Compound	Space group	Case	Method	Result	measured
orthorhombic Cu2GeS4Zn	#40	-1% equibiaxial strain in (001)	HSE	longest center-to-vertex distance in the Ge coordination polyhedron 2.281 Å; εzz (z normal to the (001) plane) 0.914 %	-
rhombohedral Au	#166	-	r²SCAN	N(E) within ~0.2 eV of EF 0.276 states/eV per atom; Fermi-surface average of vF 13.68 10⁵ m/s	-
monoclinic C2H5O3Re	#14	under 4.5 GPa pressure	HSE06+D3	cell length a 6.031 Å; lattice constant b 4.660 Å; c-axis lattice parameter 14.77 Å; mass density 4.383 g/cm³; average distance from each atom to its closest neighbor 1.311 Å; shortest O nearest-neighbour distance 1.702 Å	C2H5O3Re (P21/c): a = 6.421 Å (single crystal, 150 K, single-crystal X-ray diffraction, on the paper's own axes)
CaIrO3-type GeMgO3	-	+2% equibiaxial strain in (100)	rigid-ion Morse (force field)	energy relative to the unstrained structure 9.065 meV atom⁻¹; average in-plane stress (tensile positive) 7.393 GPa	-